MgO6PaSb (P-31c) was studied in r²SCAN, where its number of electrons in occupied 5p states per Sb atom equals 1.0, its band center ε_5p − E_VBM of occupied Sb states equals -4.38 eV, its number of electrons in occupied 2p states per O atom equals 4.9 and its band center ε_2p − E_VBM of occupied O states equals -2.06 eV.
Ca6Te5 (C2/m) was studied in r2SCAN+rVV10, where its distance to the convex hull equals 68 meV/atom, its crystal binding energy relative to isolated atoms equals 4.03 eV atom⁻¹, its crystal density equals 3.93 g/cm^3 and its SOC-corrected formation energy equals -1.675 eV atom⁻¹.
Within r2SCAN+rVV10, ordered ScBr1.5Cl0.5 (C2/m) is found to have an effective electron mass in the b direction of 0.83 mₑ and an electron effective mass along a direction 9° from the reciprocal axis c* of 33 mₑ.
TaAsO4 (P-1) was studied in r²SCAN, where its hole effective mass at 11° from [101] equals 1.4 mₑ, its hole effective mass at 17° from [10−1] equals 2.7 mₑ and its effective mass of holes at 14° to the ac-plane normal equals 7.8 mₑ.
Co5Hf6 (Immm) was studied in r²SCAN, where its net magnetic moment μ equals 0.30 μ_B/atom.
HLiMnO5S (P2_1/c) was studied in r2SCAN+U, where its elastic constant C46 equals 3.0 GPa.
GeSSe2Y4 (P2/m) was studied in r²SCAN, where its elastic constant C46 equals 21.4 GPa.
PdTe2 (Pnnm) was studied in r2SCAN+rVV10, where its ratio of absorption cross-section to particle volume for a small sphere suspended in water at wavelengths of 400 to 700 nm equals 23 μm²/μm³ and its ratio of absorption cross-section to particle volume for a small sphere suspended in water at wavelengths of 700 to 1350 nm equals 6.3 μm²/μm³.
Within r2SCAN shifted to the HSE06 gap+SOC, Br9Cs3Ge2Pb (P-3m1) is found to have a calculated blueshift of the absorption onset from the bandgap of 0.31 eV, a direct absorption edge (α = 10 μm⁻¹) of 1.95 eV, a direct optical absorption coefficient α at λ = 589 nm of 12 per μm and an ideal solar cell efficiency for a 0.5 μm thick absorber with direct absorption only of 19.4 %.
PdRh3Te8 (C2/m) was studied in r2SCAN+rVV10, where its main component V_zz of the EFG tensor at Pd equals 2.01 ×10²¹ V/m², its palladium electric field gradient (EFG) asymmetry parameter equals 0.67, its magnitude of C_Q(Pd) equals 32.1 MHz and its highest pure quadrupole resonance frequency of palladium equals 8.96 MHz.
CrMn2O24P6V3 (P1) was studied in r2SCAN+U, where its effective mass of holes at 9° to the c-axis equals 28 mₑ.
Within r2SCAN+U, CdCl6MnNa2 (R3) is found to have a calculated min. direct gap of 3.54 eV.
ScCo4B4 (P42/nmc) was studied in r²SCAN, where its crystal density equals 6.54 g/cm^3.
K2Na2Sb2F10·3H2O (Cmcm) was studied in r²SCAN, where its average volume per atom equals 12.6 Å3/atom. Experiment gives K2Na2Sb2H6O3F10 (P21/m) a volume of 12.74 Å³/atom (diffraction).
SbXe2F9 (Cc) was studied in r2SCAN+rVV10, where its ⟨q_Bader⟩(Sb) equals 3.40 e, its ⟨q_Bader⟩(Xe) equals 1.32 e and its ⟨q_Bader⟩(F) equals -0.67 e.
Sc4Ru7Si6 (Im-3m) was studied in r²SCAN (remark: metallic, and in good metals electrons carry most of the heat), where its ratio of bulk modulus to shear modulus equals 2.03, its v_l equals 6.64 km/s, its shear-wave speed c_s equals 3.62 km/s, its mean sound speed equals 4.04 km/s, its Θ_D equals 488 K and its minimum phonon thermal conductivity equals 1.3 W/m-K.